CdZn3Sr2Ge2Si2 (space group C2)
functional: DFT (PBEsol)
remark: doubtful: the cell and its end members may not have kept one structure
SrZn2GeSi–SrCd2GeSi mixing energy (I4mm endmembers as reference): 11.55 meV per atom

elemental chlorine (space group R-3m)
functional: r2SCAN+D3(BJ)
remark: without LO-TO splitting
highest-frequency Γ mode without LO–TO splitting: 530 cm^-1
expt.: Cl (Cmce): highest zone-centre phonon 539 cm⁻¹ (Raman spectroscopy)

indium gallium sulfide InGaS2 (space group Pmn21)
functional: TM
remark: doubtful: it includes the strain energy of another functional's geometry
formation energy per atom: -0.59 eV atom⁻¹

omega-Nb (space group P6/mmm)
functional: EAM (force field)
remark: without LO-TO splitting
highest-frequency Γ mode without LO–TO splitting: 120 cm^-1